Calculations on B2 HfIr [Pm-3m] with SevenNet-0 (machine-learned potential) yield a mean atomic volume of 17.7 Å3/atom.

With r²SCAN+D4, we obtain for trigonal magnesium fluoride (MgF2) [P-3m1] a mean atomic volume of 11.6 Å3/atom. Experimentally, MgF2 (P42/mnm) has a volume of 10.87 Å³/atom (diffraction).

Calculations on tetragonal TaNbRu2 intermetallic [P4/mmm] with AM05 yield a mean atomic volume of 15.5 Å3/atom.

With DFT (r2SCAN), we obtain for rhombohedral scandium indium nitride (ScInN2) [R-3m] a mean atomic volume of 12.0 Å3/atom.

With DFT-LDA, we obtain for tetragonal GeSi2 [I-4m2] a mean atomic volume of 20.2 Å3/atom.

With MEAM (force field), we obtain for tetragonal Fe2Co3Ni3 intermetallic [P-4m2] ((001)-plane biaxial strain: -1.6%) a mean atomic volume of 11.1 Å3/atom.

With DFT (PBEsol), we obtain for trigonal cadmium magnesium copper oxide (Cd3MgCu2O6) [P31m] a mean atomic volume of 13.7 Å3/atom.

With DFT (PBE), we obtain for monoclinic silver copper tin antimonide (Ag10Cu2Sn3Sb) [Pm] a mean atomic volume of 18.7 Å3/atom.

With SevenNet-l3i5 (machine-learned potential), we obtain for tetragonal Ca6SnGeO2 [P4/mmm] a mean atomic volume of 22.1 Å3/atom.

Calculations on orthorhombic FeCoPdCu intermetallic [Pmmm] ((001)-plane biaxial strain: -3%) with DFT (PBEsol) yield a mean atomic volume of 11.7 Å3/atom.

Calculations on delafossite CuTaN2 with DFT (r2SCAN) yield a mean atomic volume of 12.4 Å3/atom. Measurements on it find a volume of 12.38 Å³/atom (293 K, diffraction).

Calculations on orthorhombic tin lead silicide (Sn2PbSi) [Pmm2] ((001)-plane biaxial strain: +0.75%) with MACE-MPA-0 (machine-learned potential) yield a mean atomic volume of 32.8 Å3/atom.